Computed values

PET-OMAD-S (machine-learned potential) run on Y3PSb2 in P-3m1, #164, (0001)-plane biaxial strain: +0.75% finished: average volume per atom = 26.4 Å^3/atom
DFT-PBEsol run on Ba4AgAuO6 in Cmcm, #63, 10 GPa finished: average volume per atom = 16.0 Å^3/atom; vs experimental value: Ba4AgAuO6 (Cmcm) at ambient pressure: volume = 18.22 Å³/atom (diffraction)
PET-MAD-S 1.6 (machine-learned potential) run on RbRaF6 in P-3, #147 finished: average volume per atom = 16.2 Å^3/atom
DFT (r2SCAN) run on Ta2O5 in C2/m, +0.8% uniaxial strain along [001] (remark: doubtful: it relaxed to a cell whose proportions differ from the given one's by over 8%) finished: average volume per atom = 17.6 Å^3/atom; vs experimental value: unstrained Ta2O5 (Pmmm): volume = 12.73 Å³/atom (diffraction)